Simulation summary

- 1T-platinum ditelluride: r2SCAN+rVV10 cell volume per atom 25.0 Å³ per atom; vs observed: volume 24.43 Å³/atom (diffraction)
- BiIn₃₁O₄₈ (bismuth indium oxide) [R3]: r2SCANh calculated electronic band gap Eg with SOC included 1.61 eV, density ρ 7.40 g/cm^3, energy above the convex hull of competing phases 29 meV atom⁻¹
- RbAlO2 [Fd-3m]: r2SCAN+rVV10 cell volume per atom 16.0 Å³ per atom; vs observed: volume 15.47 Å³/atom (diffraction)
- monoclinic magnesium tungstate: HSE06 cell volume per atom 10.9 Å³ per atom; vs observed: volume 10.98 Å³/atom (diffraction)
- Mn₁₁Sn₈ intermetallic [Pnma], (101) surface: r²SCAN E_surf 0.90 J m-2
- Ni5Al6 [P-3m1]: r²SCAN root-mean-square band velocity at EF 5.68 10⁵ m/s, ħω_p,a 5.64 eV, ωp,b 5.64 eV, plasma frequency for light polarized along c 4.36 eV
- Bi₂GeTe₄ [R3m]: r2SCAN+D4 density ρ 7.20 g/cm^3, energy above the convex hull of competing phases 35 meV atom⁻¹; vs observed: Bi2GeTe4 (trigonal, R-3m): density 7.512 g/cm³ (X-ray density)
- Sr23Ca8AgO32 [P4/mmm]: r²SCAN cell volume per atom 16.3 Å³ per atom
- D024 ThPd₃: r²SCAN formation enthalpy -0.95 eV per atom; vs observed: formation enthalpy -344 kJ/mol, or -0.892 eV per atom (give or take 0.033, by high-temperature direct synthesis calorimetry)
- Mg₂Ge₃O₈ [C2/m]: DD-RSH-CAM with spin-orbit coupling calculated band gap 7.21 eV
- Hg₂CdI₆ (mercury cadmium iodide) [C2/c]: HSE06 calculated lowest direct bandgap 2.60 eV
- Bi₄RhGe₅O₁₈ [Pm]: r²SCAN cell volume per atom 14.8 Å³ per atom
- MnFe₅ intermetallic [Amm2]: r²SCAN cell volume per atom 12.6 Å³ per atom
- HfTi₂Mn intermetallic [Immm]: r²SCAN cell volume per atom 16.4 Å³ per atom
- Pt₂CuAl intermetallic [P4/mmm]: r²SCAN formation enthalpy -0.75 eV per atom
- RbHgAs (rubidium mercury arsenide) [P6₃/mmc]: r²SCAN cell volume per atom 32.3 Å³ per atom